When ReTe$_2$ in Pa-3, no. 205 is calculated with DFT (PBEsol), the density of states within about 0.4 eV of the Fermi level is 0.917 states/eV per atom, the spin polarisation near the Fermi level is -37.94 % and the largest spin moment on one atom is 0.803 μB.
When ordered Zr$_{0.75}$Ti$_{0.25}$Se$_2$ in P-43m, no. 215 is calculated with DFT (PBEsol), the volume is 23 Å³ per atom.
When TaWS4 in P-6m2 is calculated with DFT (PBE), the density of states within about 0.2 eV of the Fermi level is 0.384 states/eV per atom.
When Si$_2$GeO$_6$ in C222, no. 21 ((100) plane strained biaxially by -1%) is calculated with PBE+D3(BJ) (remark: doubtful), the hole mass (harmonic mean over directions) is 2.774 m_e.
When ordered Hf$_{0.5}$Zr$_{0.5}$N in P4/mmm, no. 123 is calculated with RPBE, the density of states within about 0.2 eV of the Fermi level is 0.327 states/eV per atom and the mean Fermi velocity is 9.624 10⁵ m/s.
When TaWB$_2$ in R-3m, no. 166 is calculated with DFT (PBE), the density of states within about 0.2 eV of the Fermi level is 0.349 states/eV per atom and the mean Fermi velocity is 5.095 10⁵ m/s.
When BaSnTi$_2$O$_7$ in Imma, no. 74 is calculated with rigid-ion Morse (force field) (remark: without LO-TO splitting), the top optical phonon is 1095 cm⁻¹.
We ran DFT-LDA on MgCl$_2$ in Ibam, no. 72 and found that its calculated band gap is 4.5 eV. Experiment gives MgCl2 (R-3m) a band gap of 7.5 eV (estimated from Cl K X-ray emission and absorption spectra).
When CaZn$_2$P$_2$ in P-3m1, no. 164 (uniaxial strain ε = -2% along [0001]) is calculated with HSE06@PBE, the calculated smallest direct gap is 1.703 eV.
We ran HSE06@PBE on hexagonal ZnTe in P6$_3$mc, no. 186 and found that its calculated band gap is 2.2 eV. In the lab, ZnTe (P63mc) shows a band gap of 2.3 eV (nanostructure, micro-photoluminescence of single nanowires at room temperature).
We ran DFT (PBEsol) on LaBiRu$_2$O$_6$ in R32, no. 155 and found that its density of states within about 0.2 eV of the Fermi level is 0.555 states/eV per atom, its spin polarisation near the Fermi level is -59.56 % and its largest spin moment on one atom is 0.733 μB.
We ran DFT (PBEsol) on PbSi$_2$N$_4$ in P2$_1$/m, no. 11 and found that its density is 5.847 g/cm³, its mean distance to the nearest neighbour is 1.783 Å, its lattice constant a is 8.087 Å, its lattice constant b is 3.084 Å, its lattice constant c is 8.308 Å and its β of the conventional cell is 118.9 °.
When HfNb$_2$VC$_4$ in R3m, no. 160 (ε$_{biax}$ = +1% in the (0001) plane, all other strains zero) is calculated with rev-vdW-DF2, the density of states within about 0.2 eV of the Fermi level is 0.431 states/eV per atom, the energy relative to the unstrained cell is 4.709 meV/atom and the mean in-plane stress, positive in tension is 6.554 GPa.
When PbBr2 in P63mc is calculated with DFT-LDA (remark: without LO-TO splitting), the top optical phonon is 154 cm⁻¹.
When ordered Hg$_{0.5}$Zn$_{0.5}$Se in P3m1, no. 156 is calculated with SevenNet-l3i5 (machine-learned potential), the energy of formation is -0.4 eV per atom.
When AlB$_7$N$_8$ in Cm, no. 8 (at a pressure of 2 GPa) is calculated with PET-OMat-S+D3(BJ) (machine-learned potential), the volume is 8 Å³ per atom.
When Sc2AlAs3 in P-6m2 is calculated with DFT (PBEsol), the density of states within about 0.2 eV of the Fermi level is 0.199 states/eV per atom.
We ran SevenNet-0 (machine-learned potential) on tetragonal NbRu (+1% strain along [110], no Poisson relaxation) and found that its energy relative to the unstrained cell is 1.245 meV/atom and its uniaxial stress, positive in tension is 2.429 GPa.
We ran PBEsol+U on ScNbO$_4$ in P2$_1$, no. 4 (remark: doubtful) and found that its hole mass (harmonic mean over directions) is 3.111 m_e.
We ran rSCAN on AgHF2 in R-3m (remark: doubtful: it includes the strain energy of another functional's geometry) and found that its energy of formation is -1.4 eV per atom.
When TiMoN$_2$ in P-6m2, no. 187 ((0001) plane strained biaxially by +0.8%) is calculated with DFT-LDA, the volume is 10 Å³ per atom.
When BiTaTe$_4$ in P-6m2, no. 187 (uniaxial strain ε = -0.75% along [11-20]) is calculated with rev-vdW-DF2, the lattice constant c is 14.72 Å, the density is 8.339 g/cm³, the mean distance to the nearest neighbour is 2.977 Å, the shortest distance from Bi to its first shell of neighbours is 3.135 Å, the longest distance from Bi to its first shell of neighbours is 3.138 Å and the mean transverse strain is 0.183 %.
We ran DFT (PBEsol) on ordered InP$_{0.5}$As$_{0.5}$ in P3m1, no. 156 and found that its volume is 27 Å³ per atom.
We ran DFT-LDA on MoTe$_2$ in P2$_1$/m, no. 11 and found that its volume is 25 Å³ per atom. Experiment gives MoTe2 (P63/mmc) a volume of 24.96 Å³/atom (diffraction).